DFT-LDA predicts that FeSi<sub>2</sub> (iron disilicide) in Fm-3m (remark: without LO-TO splitting) has a top zone-centre optical mode of 333 cm^-1.
PBEsol+DMFT gives NbAu<sub>2</sub> in P6/mmm a maximum dynamically screened moment of a d shell in the paramagnetic state of 0.138 Bohr magnetons, a largest instantaneous d-shell magnetic moment of 1.776 Bohr magnetons and a quasi-particle mass in units of the bare band mass of 1.120.
HSE06 hybrid DFT predicts that V<sub>2</sub>Os in P-3m1 (same cell size and shape as Nb<sub>2</sub>Os) has a DOS within ~0.2 eV of E<sub>F</sub> of 0.340 states/eV per atom.
DD-r2SCANH predicts that BaCu<sub>2</sub>HfS<sub>4</sub> in I222 (same cell size and shape as BaCu<sub>2</sub>HfSe<sub>4</sub>) has a calculated minimum direct energy gap of 3.334 eV.
BLYP+D3 gives Na<sub>2</sub>MgZnSb<sub>2</sub> in P-4m2 a volume of 26.2 Å³/atom.
DFT-LDA predicts that HgZn3Se2Te2 in Cm has a ΔH<sub>f</sub> of -0.29 eV/atom.
r2SCAN+rVV10 gives InAl<sub>3</sub>P<sub>2</sub>Sb<sub>2</sub> in R3m (remark: doubtful: it includes the strain energy of another functional's geometry) a ΔH<sub>f</sub> of -0.34 eV/atom.
HSE06 hybrid DFT gives InCuSb in F-43m a ΔH<sub>f</sub> of -0.01 eV/atom.
PET-OMat-S (machine-learned potential) predicts that Ga4AlN2As3 in R3m (remark: without LO-TO splitting) has a top zone-centre optical mode of 661 cm^-1.
HISS predicts that Sn2Pb2CGe3 in Pmm2 has a volume of 25.8 Å³/atom.
AM05 predicts that MoAl in P4/mmm has a volume of 15.0 Å³/atom.
SCAN+rVV10 predicts that MgVO3 in Cmcm (-3% uniaxial strain along [001]) has a maximum local spin moment of 1.010 Bohr magnetons.
WC gives MgHgTe<sub>2</sub> in P3m1 a C13 of 29.93 GPa, a C33 of 64.02 GPa, a C44 of 10.04 GPa, a Poisson's ratio ν<sub>H</sub> in the Hill approximation of 0.369, a polycrystalline longitudinal sound velocity of 3.178 km/s and an aggregate shear-wave velocity V<sub>S</sub> of 1.446 km/s.
HISS+SOC gives YTiNi4Ga2 in P-6m2 (on the lattice of YScNi4Ga2) a DOS within ~0.2 eV of E<sub>F</sub> of 0.589 states/eV per atom.
DFT (PBEsol) predicts that In<sub>2</sub>Ga<sub>2</sub>AsP<sub>2</sub>Sb in P2 (biaxially strained by +2% in the (100) plane) has a volume of 25.9 Å³/atom.
DFT-LDA gives HgPbSnSe3 in P3m1 a DOS within ~0.2 eV of E<sub>F</sub> of 0.148 states/eV per atom.
LAK gives AgHg2InTe2Se2 in Fmm2 (remark: doubtful: it includes the strain energy of another functional's geometry) a ΔH<sub>mix</sub> relative to AgHg<sub>2</sub>InSe<sub>4</sub> (I-42m) and AgHg<sub>2</sub>InTe<sub>4</sub> (I-42m) of 11.36 meV/atom.
PET-OMAD-S (machine-learned potential) gives Hf3InN in Cmcm a bulk modulus K of 138 GPa.
DFT (PBEsol) predicts that MgRuAs in P4/nmm has an intrinsic resistivity at 300 K of 73.6 μΩ-cm.
DFT (PBEsol) predicts that pyrite-type plumbic oxide (sheared by +4.5% between the [110] and [001] axes) has a lowest optical-branch frequency at the BZ center (negative for an imaginary mode) of -45.14 cm^-1.
WC predicts that KGaGe in P6<sub>3</sub>/mmc has a volume of 27.8 Å³/atom.
B1WC gives In<sub>4</sub>AlN<sub>5</sub> in Imm2 (+1.2% uniaxial deformation along [010]) a calculated energy gap of 0.97 eV.
DFT-LDA predicts that MgZnSe<sub>2</sub> in Pmc2<sub>1</sub> has a volume of 23.4 Å³/atom.
PET-OMAD-S+D3(BJ) (machine-learned potential) predicts that As<sub>4</sub>S<sub>5</sub> (tetraarsenic pentasulfide) in P2<sub>1</sub> (same cell size and shape as P<sub>4</sub>S<sub>5</sub>) (remark: without LO-TO splitting) has a top zone-centre optical mode of 389 cm^-1.
optB88-vdW gives Pd<sub>3</sub>Zn in P-6m2 a ΔH<sub>f</sub> of -0.30 eV/atom.
DFT (PBEsol) gives Sc<sub>2</sub>MnAuC in P4/mmm (external pressure of 6 GPa) (remark: not the ground state; without LO-TO splitting) a top zone-centre optical mode of 819 cm^-1.
DFT (PBEsol) gives Cd5PbSSe5 in R3 a C13 of 42.06 GPa, a C33 of 57.60 GPa, a C44 of 9.79 GPa, a Poisson's ratio ν<sub>H</sub> in the Hill approximation of 0.408, a polycrystalline longitudinal sound velocity of 3.242 km/s and an aggregate shear-wave velocity V<sub>S</sub> of 1.277 km/s.
r2SCAN meta-GGA gives BiMoN3 in Pmc21 (remark: doubtful: two programs disagree under PBEsol) a ΔH<sub>f</sub> of 0.11 eV/atom.
DFT (PBEsol) predicts that vacancy-ordered double perovskite rubidium hexaiodoplatinate(IV) has a crystal density of 5.433 g/cm³, a ⟨d<sub>NN</sub>⟩ of 2.952 angstrom, a lattice constant a of 11.13 angstrom and a mean first-shell distance at the I site of 2.670 angstrom. Experiment gives it a = 11.217 Å (diffraction).
DFT (PBEsol) gives AlAsO4 in I41md a bulk modulus K of 218 GPa. In the lab, AlAsO4 (trigonal, P3121) shows a bulk modulus of 36 GPa.
r2SCAN meta-GGA predicts that BeZn<sub>3</sub>S<sub>2</sub>Se<sub>2</sub> in Amm2 has a ΔH<sub>f</sub> of -0.93 eV/atom.
vdW-DF-cx predicts that ScPt<sub>2</sub>Ga in I4/mmm has a DOS within ~0.2 eV of E<sub>F</sub> of 0.365 states/eV per atom and a Fermi-surface average of v<sub>F</sub> of 2.999 10⁵ m/s.